Calculated properties

In experiments on CsCl (Pm-3m), the formation enthalpy is -2.2959 eV/atom (298 K). We ran PET-OMAD-S (machine-learned potential) on rock-salt cesium chloride and found that its formation energy from the elements is -2.01 eV/atom. We ran SevenNet-0+D3(BJ) (machine-learned potential) on GeZrO4 (space group R-3m) and found that its lowest optical phonon frequency at Γ (imaginary shown as negative) is -121.5 cm-1. We ran MACE-MPA-0 (machine-learned potential) on La2ScAlO6 (space group P4/mmm) (at 6 GPa) and found that its cell volume per atom is 11.9 Å^3/atom. When LaBiAl2O6 (space group P-3m1) is calculated with MACE-MPA-0 (machine-learned potential), the cell volume per atom is 13.4 Å^3/atom. When Pb2AlTaO6 (space group Fm-3m) is calculated with DFT (PBEsol), the density is 9.938 g cm⁻³, the average nearest-neighbour interatomic distance is 2.100 angstrom, the a-axis lattice constant is 7.830 angstrom and the average distance from the Pb site to its 12 nearest neighbors is 2.769 angstrom. We ran MACE-MPA-0+D3(BJ) (machine-learned potential) on Sn2GeSe6 (space group P-31m) (+1.2% biaxial strain in the (0001) plane) and found that its strain energy Es is 2.415 meV atom⁻¹ and its half-trace of the in-plane stress tensor (compression negative) is 1.292 GPa. We ran DFT-LDA on NiGaAs (space group F-43m) and found that its density is 7.613 g cm⁻³, its average nearest-neighbour interatomic distance is 2.433 angstrom, its a-axis lattice constant is 5.619 angstrom and its average distance from the Ga site to its 4 nearest neighbors is 2.433 angstrom. We ran DFT (PBEsol) on CrHf4NbN6 (space group P-3m1) and found that its cell volume per atom is 10.7 Å^3/atom. When TiTaSi2 (space group P-6m2) (-3.6% biaxial strain in the (010) plane) is calculated with WC, the electronic density of states near the Fermi level (within about 0.2 eV) is 0.581 states/eV per atom and the average band velocity magnitude at EF is 5.035 10⁵ m/s. We ran r2SCAN meta-GGA on cubic perovskite SrNbO3 and found that its electronic density of states near the Fermi level (within about 0.2 eV) is 0.241 states/eV per atom. When Ti6FeTeS (space group P-6) is calculated with r2SCAN meta-GGA, the electronic density of states near the Fermi level (within about 0.2 eV) is 0.904 states/eV per atom. When Pb2ZrHfO6 (space group Amm2) is calculated with MACE-MPA-0 (machine-learned potential), the formation energy from the elements is -2.66 eV/atom. When Hg2SeTe (space group P3m1) is calculated with DFT (PBE), the density is 7.453 g cm⁻³, the average nearest-neighbour interatomic distance is 2.760 angstrom, the a-axis lattice constant is 4.570 angstrom, the c lattice constant is 7.486 angstrom and the average distance from the Hg site to its 4 nearest neighbors is 2.803 angstrom. Measurements on Si0.5Ge0.5 (alloy, amorphous) find an optical gap of 1.43 eV (film, hydrogenated a-Si,Ge:H, about 50 at.% Ge, magnetron sputtered, Tauc plot). We ran PBEsol0 on SiGe (space group P3m1) (+2% biaxial strain in the (10-10) plane, other dimensions held) (remark: doubtful: the k-points may have missed a band edge, or a crossing of bands) and found that its calculated band gap is 1.55 eV. We ran PET-OMAD-S (machine-learned potential) on Cd2ZnSe3 (space group I-4m2) and found that its lowest optical phonon frequency at Γ (imaginary shown as negative) is 41.49 cm-1. When PtFeNi2 (space group Pmmm) is calculated with revPBE (remark: not the ground state), the magnetization M is 0.00 μB per atom. When ScSn3Ge4 (space group Pm-3m) is calculated with DFT (PBE), the lowest optical phonon frequency at Γ (imaginary shown as negative) is -55.46 cm-1. When In2GaNAs2 (space group Cm) is calculated with PET-OMat-S (machine-learned potential), the ΘD (elastic) is 285.0 K. We ran DFT (PBEsol) on Li2TaNbO6 (space group C2) (remark: doubtful) and found that its directional harmonic mean hole mass ⟨1/mh*⟩⁻¹ is 1.433 m0. When NbV3O8 (space group C2/m) is calculated with WC, the maximum site-projected spin moment is 1.150 Bohr magnetons. When ordered In0.25Ga0.75Sb (space group I-42m) (I-42m order) is calculated with PET-OMat-S (machine-learned potential), the polycrystalline longitudinal elastic wave velocity vl is 3.719 km s⁻¹, the polycrystalline shear wave velocity is 2.127 km s⁻¹ and the ΘD (elastic) is 222.7 K. When Na8IrPtO8 (space group P4/m) (+2.4% uniaxial strain along [110]) is calculated with DFT (PBEsol) (remark: doubtful: a missing or small moment may come from starting with too little spin, or none), the electronic density of states near the Fermi level (within about 0.4 eV) is 0.772 states/eV per atom. When a freestanding sheet of CrFeBr6 (-0.8% biaxial strain in its plane) is calculated with DFT (PBE) (remark: not the ground state), the electron affinity is 6.07 eV. Experiment gives MgTe (wurtzite, P63mc) a formation enthalpy of -1.085 eV/atom (298 K). When rock-salt magnesium telluride (started as P3221) is calculated with r²SCAN+D3(BJ)-ATM, the formation energy from the elements is -1.00 eV/atom. When Zr2TiMoN4 (space group I-4m2) (-1% biaxial strain in the (001) plane) is calculated with PET-OMAD-S (machine-learned potential), the cell volume per atom is 10.5 Å^3/atom. As measured, ScN (Fm-3m) has a volume of 10.94 Å³/atom (diffraction). When zinc-blende ScN (space group F-43m) is calculated with r2SCAN meta-GGA, the cell volume per atom is 14.6 Å^3/atom. We ran DFT (PBE) on GeSi2O6 (space group C2/c) and found that its density is 3.678 g cm⁻³, its average nearest-neighbour interatomic distance is 1.656 angstrom, its a-axis lattice constant is 9.497 angstrom, its lattice parameter b is 8.562 angstrom, its c lattice constant is 5.316 angstrom and its β (conventional cell) is 110.1 °. We ran DFT (PBEsol) on WO2 (tungsten dioxide) (space group P2_1/c) and found that its electronic density of states near the Fermi level (within about 0.4 eV) is 0.240 states/eV per atom. We ran LAK on ordered ZnS0.5Se0.5 (space group P3m1) (+1.6% biaxial strain in the (0001) plane, other dimensions held) and found that its directional harmonic mean hole mass ⟨1/mh*⟩⁻¹ is 0.449 m0. When InBN2 (space group P-6m2) is calculated with rev-vdW-DF2, the lowest optical phonon frequency at Γ (imaginary shown as negative) is -279.7 cm-1. We ran DFT (PBEsol) on Pb2HfSnO6 (space group P4/mmm) and found that its formation energy from the elements is -2.05 eV/atom. When NaBiZr2O6 (space group P4mm) is calculated with DFT (PBE), the CBM effective mass is 0.94 m0.